- In3Cd3Pd2 [Amm2, orthorhombic]: DFT-r2SCAN formation energy -0.29 eV per atom
- Zn6HgCdTe7Se [Cm, monoclinic]: AM05 (remark: doubtful: it includes the strain energy of another functional's geometry) formation energy -0.26 eV per atom
- CsAsH2 [Cm, monoclinic]: DFT (LDA) (remark: doubtful: it includes the strain energy of another functional's geometry) formation energy -0.27 eV per atom
- Zn2SiGeP3Sb [P1, triclinic]: DFT-r2SCAN formation energy -0.22 eV per atom
- BiMgO3 [R-3, rhombohedral]: r2SCAN+D3(BJ)-ATM formation energy -1.79 eV per atom
- SnCs2Cl3Br [I4mm, tetragonal]: DFT-HSE06 formation energy -1.65 eV per atom
- D024 Pd3Zr: DFT-r2SCAN formation energy -0.86 eV per atom [observed: formation enthalpy = -338 kJ/mol, or -0.875 eV per atom]
- Hg3S2Te [Cc]: DFT-PBEsol (remark: doubtful: two programs disagree under PBEsol) formation energy -0.19 eV per atom
- PdGeS2Te [C2/m, monoclinic]: r2SCAN+rVV10 formation energy -0.37 eV per atom
- ZnHgBe2S4 [Cm, monoclinic]: MACE-MPA-0 (machine-learned potential) formation energy -0.66 eV per atom
- WNbSi2C4 [P3m1, trigonal]: DFT-PBEsol formation energy 0.13 eV per atom
- Al2MnMo3C2 [P3m1, trigonal]: DFT-r2SCAN formation energy -0.21 eV per atom
- MoV4Ti [Cmmm, orthorhombic]: PET-OMat-S (machine-learned potential) formation energy -0.02 eV per atom
- Cd4OSe2S [Pc, monoclinic]: WC (remark: doubtful: it includes the strain energy of another functional's geometry) formation energy -0.69 eV per atom
- TaPd9In2 [I4/mmm]: BEEF-vdW (remark: doubtful: it includes the strain energy of another functional's geometry) formation energy -0.44 eV per atom
- Co4Se5S3 [R3, rhombohedral]: SCAN (remark: doubtful: it includes the strain energy of another functional's geometry) formation energy -0.30 eV per atom
- Al2TiSr2BaO9 [P-3m1, trigonal]: OFR2 (remark: doubtful: it includes the strain energy of another functional's geometry) formation energy -2.90 eV per atom
- Li3Ag6Au2 [C2/m]: OFR2 (remark: doubtful: it includes the strain energy of another functional's geometry) formation energy -0.20 eV per atom
- Sc4SbAs3O12 [R3m]: MS2 (remark: doubtful: it includes the strain energy of another functional's geometry) formation energy -2.51 eV per atom
- ZnRu6Hf [P-6m2, hexagonal]: r2SCAN+rVV10 formation energy 0.03 eV per atom
- full-Heusler Ru2TiSi: DFT-PBEsol formation energy -0.92 eV per atom
- Co5BSi2 [I4/mcm]: DFT-PBEsol formation energy -0.46 eV per atom
- NiRuSc2 [P4/mmm, tetragonal]: DFT-PBEsol formation energy -0.56 eV per atom
- CuGeO3 [C2/m, monoclinic], 2D sheet, 1L nanosheet: rVV10 (remark: not the ground state) formation energy -1.20 eV per atom
- Sr2SiO4 [Fddd, orthorhombic]: DFT-r2SCAN formation energy -3.25 eV per atom [observed: Sr2SiO4 (Pnma): formation enthalpy = -2270.5 kJ/mol (298 K)]
- Sn3IrLa3Ge2 [P-62m, hexagonal]: PET-OMat-S (machine-learned potential) formation energy -0.73 eV per atom
- Ni5PdTe8 [F-43m, cubic]: DFT-HSE06 (remark: doubtful: it includes the strain energy of another functional's geometry) formation energy -0.31 eV per atom
- Mg2Ba3 [P4/mmm, tetragonal]: OFR2 (remark: doubtful: it includes the strain energy of another functional's geometry) formation energy -0.04 eV per atom
- V2WSi5Ge [C2]: MACE-MPA-0 (machine-learned potential) formation energy -0.37 eV per atom
- Pt2B [Pnnm, orthorhombic]: DFT-r2SCAN formation energy -0.29 eV per atom
- NiRu2GeSi2 [P4/mmm, tetragonal]: DFT-PBEsol formation energy -0.45 eV per atom
- Nb4W2Si3Ge [Amm2]: MACE-MPA-0 (machine-learned potential) formation energy -0.44 eV per atom